Simulation summary

We ran r2SCAN+U on NaMnIO6 (P312) and found that its V/N is 12.4 Å³/atom.
When SnRbAs (#186) is calculated with r2SCAN+rVV10 with independent particles and r2SCAN+rVV10's gap, where absorption reaches 1 per μm, the photon energy at which the absorption coefficient reaches 1 μm⁻¹ is 1.12 eV.
When GaInPS (#164) is calculated with r2SCAN+rVV10, the theoretical density is 4.39 g/cm^3, the energy above the convex hull of competing phases is 63 meV per atom and the E_coh is 3.62 eV atom⁻¹.
When the (115) surface of PrPd2Ag7 (P4/mmm) is calculated with r2SCAN, the E_vac − EF is 4.05 eV.
We ran the Bethe-Salpeter equation (on r2SCAN's bands) on LaRa2I2Br5 (#11) (gap: HSE06) and found that its Bethe-Salpeter binding energy Eb of the first singlet exciton is 1.020 eV, its energy difference ΔE between the first non-dark singlet state and the lowest singlet state is 13 meV and its singlet–triplet energy gap ΔEST is 26.1 meV.
We ran G0W0 from r2SCAN on SrCs2P6 (#175) (start: r²SCAN) and found that its lowest direct QP gap from one-shot GW starting from r2SCAN is 1.77 eV and its ΔEg (direct minus fundamental, G0W0 from r²SCAN) is 0.00 eV.
We ran PBE on PtMoCa (#216) and found that its V/N is 22.1 Å³/atom.
When InZr3N (#74) is calculated with PBEsol, the theoretical density is 7.50 g/cm^3 and the total density of states (TDOS) at EF is 0.60 per eV per atom.
We ran r2SCAN+rVV10 on KGeBrCl2 (#62) and found that its magnetization M is 0.00 μB per atom.
When ScB (#166) is calculated with linear response in PBEsol, the electron-phonon coupling constant λ is 0.28.
We ran r2SCAN on AgSr2PBr2 (#194) and found that its formation energy from the elements is -1.62 eV atom⁻¹.
When Rb3Cl2F5 (#164) is calculated with r2SCAN, the V/N is 24.8 Å³/atom.
We ran r2SCAN+rVV10 on KRbSe (#129) and found that its magnetization M is 0.00 μB per atom.
When Zr2NaS3 (#164) is calculated with r2SCAN, the formation energy from the elements is -1.75 eV atom⁻¹.
We ran G0W0 with spin-orbit coupling on CsGeSiH (#156) and found that its calculated energy gap is 2.12 eV.
We ran HSE06 on HfOF2 (R-3m) and found that its calculated energy gap is 4.86 eV.
We ran HSE06 with spin-orbit coupling on B1 LaAs and found that its SOC-induced band gap narrowing (HSE06) is 0.00 eV.
When Pb2Rb2O3 (#199) is calculated with r2SCAN, the theoretical density is 6.25 g/cm^3, the energy above the convex hull of competing phases is -58 meV per atom and the E_coh is 3.63 eV atom⁻¹.
When Ca2NaSiN3 (#12) is calculated with r2SCAN, the energy above the convex hull of competing phases is 4 meV per atom.
When KNaN2O4 (#2) is calculated with PBEsol, the modulus of rigidity is 8 GPa and the Young's modulus is 22 GPa.
When delafossite PdCoO2 is calculated with r2SCAN, the V/N is 10.2 Å³/atom.
When Li3Ge (Fm-3m) is calculated with r2SCAN, the lowest principal plasma energy is 5.97 eV, the total solar absorptance of a smooth, flat surface is 30 %, the LSPR quality factor −ε′/ε″ (λ = 633 nm) is 4.21, the optical reflectance for 633 nm light is 83 %, the daylight transmittance at a film thickness of 10 nm is 90 % and the absolute reflectance anisotropy between polarizations at 633 nm is 0 points.
We ran r2SCAN, from the Fermi surface on IrCaGe2 (#71) and found that its mean free-carrier plasma frequency ωpl is 3.27 eV.
When CsAsO2 (#40) is calculated with r2SCAN, the magnetization M is 0.00 μB per atom.
When AlLiS2 (#166) is calculated with LDA, the attenuation length at a wavelength of 30.4 nm from time-dependent DFT is 394.7 nm, the attenuation length at a wavelength of 58.4 nm from time-dependent DFT is 18.6 nm, the TD-DFT reflectivity R at λ = 30.4 nm is 0.25 %, the TD-DFT reflectivity R at λ = 58.4 nm is 12.5 % and the absorption length ratio L_abs(30.4 nm)/L_abs(58.4 nm) is 21.2.
When Ag3Ba4 (#220) is calculated with PBEsol, at 300 K with vibrations, the mean atomic volume at room temperature from the PBEsol functional with lattice vibrations is 37.59 Å³/atom.
We ran PBEsol, quasi-harmonic to first order on AlCuLi (#189) and found that its αL (directional mean, 300 K, PBEsol) is 18.8 ppm/°C and its PBEsol Grüneisen parameter γ at room temperature is 1.50.
When Tc2WHf (#225) is calculated with r2SCAN, the lowest principal value of ρe-ph at room temperature from the r2SCAN functional is 10.08 μΩ-cm, the resistivity anisotropy ρ_max/ρ_min (r2SCAN) is 1, the ρph(77 K) from Ziman's formula with r2SCAN is 1.29 μΩ-cm, the phonon-limited (1/ρ)(dρ/dT) at room temperature from r2SCAN is 0.37 % per K, the electron transport lifetime τtr at room temperature (Drude model, r2SCAN) is 31.6 fs and the unscreened plasma frequency ωp from the r²SCAN functional is 3.92 eV.
When Ti2LiNa3O6 (#151) is calculated with HSE06, the clamped-ion dielectric permittivity ε(∞) is 3.71, the frequency of the lowest Γ-point optical mode is 72 cm⁻¹ and the highest Γ-point phonon frequency including LO–TO splitting is 733 cm⁻¹.
When LaPdSb (P63mc) is calculated with PBEsol, the V/N is 24.4 Å³/atom.
When ZrSiTe (#129) is calculated with r2SCAN, the V/N is 23.1 Å³/atom. In experiments on ZrSiTe (P4/nmm), the volume is 21.58 Å³/atom (diffraction).
When CrCl2 (#58) is calculated with HSE06, the calculated smallest direct band-gap energy Eg,dir is 3.52 eV.